crystal & space group & system & functional & remark & result & experiment \\
\hline
Sc4TeSe3Cl4 & Fmm2 & - & rev-vdW-DF2 & - & formation energy -1.90 eV per atom & - \\
SrCu$_{2}$Sn(11$\bar{2}$0) surface & R$\bar{3}$m & 8.9 Å thick film & WC & doubtful: it includes the strain energy of another functional's geometry & surface energy 0.92 J/m² & - \\
TaMoSiC$_{3}$ & P3m1 & Ge$_\text{C}$ (next to 3 Mo and 1 Ta), 1/12 substitution & TM & doubtful: it includes the strain energy of another functional's geometry & substitution energy 0.68 eV & - \\
V$_{4}$WIr$_{5}$ & P4/mmm & - & r2SCAN & - & lattice constant a 2.743 Å; lattice constant c 18.46 Å; density 16.13 g/cm³; mean distance to the nearest neighbour 2.666 Å; shortest distance between two atoms 2.654 Å & - \\
W$_{2}$MoCo$_{3}$(110) surface & Pmm2 & 8.5 Å thick film & HSE06 & doubtful: it includes the strain energy of another functional's geometry & surface energy 2.82 J/m² & - \\
Ba2MgSn6 & P-3m1 & (11-20) surface, 10.4 Å film & PBEsol & - & surface energy 0.59 J/m² & - \\
MgRu$_{2}$Al$_{3}$ & - & film, in (110) orientation,, about 9 Å thick, orientation given in the ordered crystal's axes, with indium in place of the outermost aluminum & HSE06 & - & work function 4.27 eV & - \\
La2GeI2 & - & Br substituting for I in a sheet, 1 in 14 & vdW-DF3-opt1 & doubtful: the result may have an error that comes from the set-up or the analysis & ionization energy 5.05 eV & - \\
HgTe & P3221 & Ca substituting for Hg, 16.7% Ca & PBEsol+D3(BJ) & - & calculated widest gap near the Fermi level 0.866 eV; calculated gap between filled and empty levels 0.866 eV & undoped HgTe (F-43m): band gap 0 eV (a semimetal, at an unstated temperature) \\
ScAl$_{5}$N$_{6}$(10$\bar{1}$0) surface & P31m & 4.8 Å thick film & HLE16 & - & ionization energy 6.59 eV & - \\
TaMn$_{2}$Ga & P4/mmm & - & PBEsol+DMFT & - & largest lasting moment of a d shell in the paramagnet 1.219 μB; largest instantaneous moment of a d shell 2.252 μB & - \\
ZrTa$_{2}$ & P6$_{3}$/mmc & W$_\text{Ta}$ (6-fold site), 1/24 substitution & HSE06 & - & substitution energy -0.39 eV & - \\
ordered PbS$_{0.375}$Se$_{0.5}$Te$_{0.125}$ & P4/mmm & Br$_\text{Se}$ (site 2 of 2), 1/8 substitution & r2SCAN & doubtful & net spin moment of the cell 0.239 μB; largest spin moment on one atom 0.031 μB & - \\
Ba2LaRuO6 & #148 & nitrogen-for-oxygen substitution (NO), 1 in 18 & r2SCAN & not the ground state & substitution energy 4.21 eV & - \\
Y2GaSi2 & Immm & (100) surface, 4.0 Å film & PBEsol & - & surface energy 1.36 J/m² & - \\
Ti$_{2}$V$_{2}$Ir & I4/mmm & - & r2SCAN & - & calculated band gap 0.00 eV & - \\